- monoclinic Y2CuAgSe4 (Pm, No. 6): r2SCAN meta-GGA CBM effective mass 0.57 m_0
- BaCoSi2, (100) film, about 10 Å thick (on the ordered crystal's own axes): HISS computed VBM–CBM gap 0.00 eV
- tetragonal ScAgTe2 (P-421m, No. 113): GW (G₀W₀@PBEsol) computed maximum gap around the Fermi energy 1.133 eV, computed energy gap between occupied and unoccupied states 1.133 eV
- La3B2N4 (Immm), (100) surface, 7.2 Å film: DFT (PBEsol) vacuum work function 2.75 eV
- (1 1 0)-oriented tetragonal Zr5Ru4Cu surface (P4/mmm, No. 123), thickness t = 9.1 Å: r2SCAN+SOC (remark: doubtful: it includes the strain energy of another functional's geometry) surface energy per unit area 2.08 J m⁻²
- Cu2SnS3, film with its surfaces parallel to the (010) planes, thickness ≈ 11 Å, indices referred to the ordered cell, Te substituted for the outermost S: rev-vdW-DF2 vacuum work function 4.11 eV
- PbO (P212121), (100) surface, 7.9 Å film: HSE06 hybrid DFT computed VBM–CBM gap 2.58 eV [measured: bulk PbO (tetragonal alpha-PbO, P4/nmm): band gap = 1.9 eV (optical measurement)]
- In4GaAs5 (R3m): PET-OMAD-S (machine-learned potential) lowest Γ-point phonon frequency excluding acoustic modes (imaginary reported as negative) 30.80 cm^-1
- monoclinic RbTlS (C2/m, No. 12), neutral Tl-site vacancy (VTl), supercell size: 36 atoms: HSE06 hybrid DFT computed maximum gap around the Fermi energy 1.901 eV, computed energy gap between occupied and unoccupied states 0.047 eV, net spin magnetization integrated over the cell 1 μ_B, largest atomic spin magnetic moment 0.118 μ_B
- (1 1 0)-oriented monoclinic Ta2SnO6 surface (C2/m, No. 12), thickness t = 10.6 Å: BEEF-vdW (remark: doubtful: it includes the strain energy of another functional's geometry) surface energy per unit area 0.63 J m⁻²
- monoclinic SnSi2N4 (Cc, No. 9), neutral Sn-site vacancy (VSn), 28-atom host supercell, chemical potentials taken from the elemental phases: HSE06 hybrid DFT (remark: doubtful: it includes the strain energy of another functional's geometry) defect formation enthalpy ΔHf 7.39 eV
- MgZrZn2, film with its surfaces parallel to the (110) planes, ≈12 Å thick, Mg → Hf substitution at the outermost Mg sites: DFT-LDA vacuum work function 3.85 eV
- (1 1 0)-oriented orthorhombic Cd2ZnSe3 surface (Cmc21, No. 36), thickness t = 8.2 Å: r2SCAN meta-GGA surface energy per unit area 0.32 J m⁻²
- RuCu3Zn4 (P4/mmm): DFT-LDA average DOS within approximately ±0.4 eV of the Fermi level 0.376 states/eV per atom
- monoclinic Ga2Al3BSb5As (Cm, No. 8): B3LYP (remark: doubtful: it includes the strain energy of another functional's geometry) mixing energy relative to Ga2Al3BAs6 and Ga2Al3BSb6 in the Cm structure 16.21 meV atom⁻¹
- (11-20)-oriented rhombohedral ordered AlP0.5Sb0.5 surface (R3m, No. 160), thickness t = 4.1 Å: DFT-LDA CBM depth below vacuum 3.96 eV
- tetragonal Zn2TiO4, substitutional Se on the Zn site (SeZn) (6-fold site), sublattice concentration 1/8: DSH computed energy gap between occupied and unoccupied states 2.617 eV
- (1 1 0)-oriented cubic TiRhCuSn surface (F-43m, No. 216), thickness t = 4.4 Å: r2SCAN meta-GGA surface energy per unit area 1.46 J m⁻²
- orthorhombic In4Al3As4Sb3 (Imm2, No. 44), neutral In-site vacancy (VIn) (site 3 of 4), supercell size: 28 atoms: DFT-LDA computed energy gap between occupied and unoccupied states 0.000 eV
- Ga5NP2As2 (Imm2), neutral P vacancy, 30-atom cell, from the pure elements: PET-MAD-S 1.6 (machine-learned potential) defect formation enthalpy ΔHf 3.06 eV
- ZnBi2O4 (C2/m), Ge substituting for Bi, 1 in 8: r2SCAN meta-GGA net spin magnetization integrated over the cell 1 μ_B, largest atomic spin magnetic moment 0.158 μ_B
- tetragonal Y3CoNi2 (P4/mmm, No. 123): r2SCAN meta-GGA average DOS within approximately ±0.4 eV of the Fermi level 0.583 states/eV per atom, spin polarization near EF 2.02 %, largest atomic spin magnetic moment 1.370 μ_B
- Mg3Zn2Sn (P4/mmm), neutral Zn-on-Sn antisite, 54-atom cell, from the pure elements: BLYP (remark: doubtful: it includes the strain energy of another functional's geometry) defect formation enthalpy ΔHf -0.18 eV
- GeTe, two-dimensional (2D) nanosheet: rev-vdW-DF2 CBM depth below vacuum 3.76 eV